First-principles data

Ta2NbAl9 [Fmmm], +1.6% uniaxial strain along [001], other dimensions held by DFT (PBE) → mean distance to the nearest neighbour 2.728 Å, shortest distance from Ta to its first shell of neighbours 2.728 Å, longest distance from Ta to its first shell of neighbours 2.899 Å
TeSe<sub>2</sub> [P4<sub>3</sub>2<sub>1</sub>2] by SCAN → electron effective mass 0.24 electron masses
NbWV<sub>2</sub>O<sub>8</sub> [P2/m], -1% [100] uniaxial strain by DFT (PBE) → calculated band gap 0.00 eV
copper monotelluride [P6<sub>3</sub>/mmc] by revPBE → density of states within about 0.4 eV of the Fermi level 0.406 states/eV per atom
Cd<sub>7</sub>S<sub>5</sub>Se<sub>2</sub> [I-4m2], +1.12% [001]/[110] shear strain by DFT (PBEsol) → hole mass (harmonic mean over directions) 0.248 m_e, energy relative to the unstrained cell 0.239 meV/atom, shear stress 0.273 GPa
cadmium metastannate [R32] by MACE-MPA-0 (machine-learned potential) → shear modulus (Hill average) 47.29 GPa, Young's modulus (Hill average) 127.3 GPa, elastic constant C11 225.1 GPa, elastic constant C12 132.7 GPa, elastic constant C13 90.09 GPa, elastic constant C33 186.4 GPa
SnGeSb2Te5 [P1], P1 order with 56% unlike pairs by DFT (PBE) (remark: doubtful: it includes the strain energy of another functional's geometry) → energy relative to the Cm order -1.926 meV/atom
wurtzite MgO [P63mc], on the lattice of ZnO by HSEsol → calculated smallest direct gap 5.206 eV; vs experiment: unstrained MgO (Fm-3m): band gap = 7.77 eV
potassium hexaiodorhenate [Fm-3m] by SevenNet-l3i5 (machine-learned potential) → volume 41.0 Å³ per atom; vs experiment: K2ReI6 (Pc): volume = 38.75 Å³/atom (295 K, diffraction)
TiTaMoSi6 [P2] by rSCAN → density of states within about 0.2 eV of the Fermi level 0.305 states/eV per atom
hcp Rh [P63/mmc], +0.8% uniaxial strain along [11-20] by DFT (PBE) → density of states within about 0.2 eV of the Fermi level 1.748 states/eV per atom, energy relative to the unstrained cell 0.797 meV/atom, uniaxial stress, positive in tension 2.561 GPa
HfSnSi<sub>2</sub>O<sub>8</sub> [Pm], (001) plane strained biaxially by +1% by CHGNet 0.3.0+D3(BJ) (machine-learned potential) → energy relative to the unstrained cell 1.547 meV/atom, mean in-plane stress, positive in tension 2.578 GPa
In4CN3 [Pm-3m], on the lattice of Hf4CN3 by DFT (PBEsol) → mean distance to the nearest neighbour 2.260 Å, mean distance from the In site to its 6 nearest neighbours 2.260 Å
Hf<sub>2</sub>RuNi [Immm] by DFT-LDA (remark: doubtful: it includes the strain energy of another functional's geometry) → energy relative to the P4/mmm order 19.16 meV/atom
HfPd3 [R-3m], on the lattice of HfNi3 by r2SCAN meta-GGA → density of states within about 0.4 eV of the Fermi level 0.171 states/eV per atom
ScLuAl<sub>2</sub>O<sub>6</sub> [P2<sub>1</sub>/c], P = 12 GPa by r2SCAN meta-GGA → longest distance from Al to its first shell of neighbours 1.878 Å, change in volume -7.519 %